Computed values

CrPd₃Co₂O₆ [C2/m, #12], (010) surface, film 12.8 angstroms in thickness
functional: r²SCAN
remark: doubtful: it includes the strain energy of another functional's geometry
surface energy σ: 1.54 J/m2

HfZr₃C₄ [Cmmm, #65]
functional: PET-MAD-S 1.6 (machine-learned potential)
volume per atom: 13.0 Å³/atom

MgZnO2 [P3m1], (11-20) surface, 6.6 Å film
functional: GGA-PBE
conduction band minimum below the vacuum level: 3.62 eV

Cd₃ZnS₄ [P1, #1], neutral Cd on the Zn site (CdZn), 32-site supercell, all Δμ = 0 relative to the elemental phases
functional: PBE+D3(BJ)
E_f: 0.26 eV

GeTi₂O₆ [C2, #5], (001) surface, film 17.8 angstroms in thickness
functional: GGA-PBEsol
ionization energy: 7.06 eV

RuCo [R3̄m, #166], (112̄0) surface, film 3.9 angstroms in thickness
functional: GGA-PBEsol
remark: not the ground state
average nearest-neighbor distance: 2.390 Å
distance between the top and bottom atomic planes of the slab: 2.407 Å
smallest interatomic separation: 2.277 Å

TiBr₃ [P1̄, #2], two-dimensional crystal, 1 layer thick
functional: LDA
work function Φ: 5.29 eV

Ge₂Sb₂Te₅ [Cm, #8], (010) surface, film 9.0 angstroms in thickness
functional: GGA-PBEsol
surface energy σ: 0.28 J/m2

wurtzite ZnS [P6₃mc, #186], (101̄0) surface, film 13.1 angstroms in thickness
functional: HSE06@PBE
calculated Eg^dir: 3.481 eV
experiment: bulk ZnS (2H, P63mc): band gap 3.91 eV (2 K, gap at Gamma)

NbSbO₅ [Cc, #9]
functional: mBJ
calculated electronic band gap: 3.19 eV

Si5C [P-6m2], neutral Si vacancy (site 4 of 5), 36-atom cell
functional: rev-vdW-DF2
DOS near EF (about ±0.4 eV): 0.196 states/eV per atom

Mg₃WO₆ [P2₁/c, #14]
functional: r²SCAN
E_f: -2.76 eV/atom

SiGe5N8 [Pm], neutral Ge vacancy (site 1 of 5), 28-atom cell
functional: PBE+D3
total spin magnetic moment of the cell: 4 μB
largest atomic spin magnetic moment: 0.888 μB

TaN [P6₃/mmc, #194]
functional: GGA-PBE
DOS near EF (about ±0.2 eV): 0.234 states/eV per atom
average band velocity magnitude at EF: 5.388 10⁵ m/s

GaSb, (110) surface, film 13.0 angstroms in thickness
functional: HSE
ionization energy: 4.85 eV
experiment: ionisation energy 4.91 eV ((110) face)

GaAlSb₂ [R3m, #160], (112̄0) surface, film 8.8 angstroms in thickness
functional: GGA-PBE
ionization energy: 4.69 eV

Bi5SbSeTe8 [P1], neutral Te-on-Bi antisite (site 4 of 5), 30-atom cell
functional: PBE+D3(BJ)
average outward movement of the atoms coordinating the defect site: -0.011 Å
maximum atomic displacement in the host lattice: 0.123 Å

rock-salt NaBr [Fm-3m], (001) surface, 14.8 Å film
functional: GGA-PBEsol
conduction band minimum below the vacuum level: 2.19 eV
experiment: NaBr (Fm-3m): electron affinity 0.4 eV (experimental parameter quoted from the review by Poole et al.)

Ga₃AlO₆ [Cm, #8]
functional: MACE-MPA-0 (machine-learned potential)
volume per atom: 10.7 Å³/atom

NbWMo₂S₈ [Pm, #6], two-dimensional crystal, 2L
functional: r²SCAN
work function Φ: 6.02 eV

Nb₂S₃Se [P3m1, #156], neutral missing S atom (VS) (site 4 of 6), 36-site supercell, all Δμ = 0 relative to the elemental phases
functional: r²SCAN+D3(BJ)
E_f: 2.46 eV

FeSi, (101̄0) slab, ~7 Å thick, outermost Si replaced by Pb
functional: GGA-PBE
work function Φ: 4.26 eV

TaWMo₂Si₈ [Pmmm, #47]
functional: GGA-PBEsol
DOS near EF (about ±0.4 eV): 0.215 states/eV per atom

Pb5S3Se2 [R-3m], (11-20) surface, 4.2 Å film
functional: GGA-PBEsol
calculated Eg^dir: 1.653 eV

CuPt-ordered GaAlAs₂, (112̄0) surface, film 4.0 angstroms in thickness
functional: PET-OMat-S (machine-learned potential)
surface energy σ: 0.52 J/m2

wurtzite AlP [P6₃mc, #186], (101̄0) surface, film 16.8 angstroms in thickness
functional: GGA-PBEsol
surface energy σ: 0.91 J/m2

4H-SnS2 [P63mc], sheet, 3 layers
functional: HSE06@PBE
conduction band minimum below the vacuum level: 5.10 eV
experiment: SnS2 (P-3m1): electron affinity 4.2 eV

Li₂AgCd [F4̄3m, #216], (100) surface, film 11.4 angstroms in thickness
functional: PBE+D3
remark: doubtful
DOS near EF (about ±0.2 eV): 0.394 states/eV per atom

zinc-blende AlAs [F-43m], neutral Al interstitial, 32-atom cell, Al-rich
functional: LAK
remark: doubtful: it includes the strain energy of another functional's geometry
E_f: 4.84 eV

AgGaSeTe [C2, #5]
functional: PET-OMat-S+D3(BJ) (machine-learned potential)
volume per atom: 27.4 Å³/atom

rammelsbergite (NiAs₂), (010) surface, film 5.8 angstroms in thickness
functional: GGA-PBEsol
work function Φ: 4.67 eV

Zr₃CN [R3c, #161], S substituting for C (SC), on 1 of 6 sublattice sites
functional: r²SCAN+D3(BJ)-ATM
ΔE_sub: -1.45 eV